Hf2P2S in P-3m1 by DFT-PBE -> bulk modulus K 62 GPa
Mo6PtAl in Pm-3 by PET-OMat-S (machine-learned potential) -> bulk modulus K 217 GPa
1T-ZrSe2 in P-3m1, constrained to the SnSe2 lattice by PBE+D3(BJ) -> bulk modulus K 30 GPa
ordered Mg0.2Hg0.2Cd0.6S in R3m by PET-OMat-S (machine-learned potential) -> bulk modulus K 53 GPa
damiaoite (PtIn2) by AM05 -> bulk modulus K 107 GPa
Li3Ag in Fm-3m by r2SCAN+D3(BJ) -> bulk modulus K 28 GPa
wurtzite ZnS in P63mc by DFT-PBE -> bulk modulus K 69 GPa; vs experimental value: bulk modulus 76 GPa (single crystal)
GaAl2Bi3 in P3m1 by DFT-PBEsol -> bulk modulus K 43 GPa
Cd6S5Se in P3m1 by Stillinger-Weber (force field) -> bulk modulus K 60 GPa
BeCd2HgTe4 in Pm by PET-MAD-S 1.6 (machine-learned potential) -> bulk modulus K 41 GPa
TaMoCo3Ni3 in Pm by PET-OMat-S (machine-learned potential) -> bulk modulus K 229 GPa
alpha-SnS by r2SCAN+rVV10 -> bulk modulus K 33 GPa; vs experimental value: bulk modulus 38.68 GPa (polycrystal, 97% dense, ultrasonic speeds)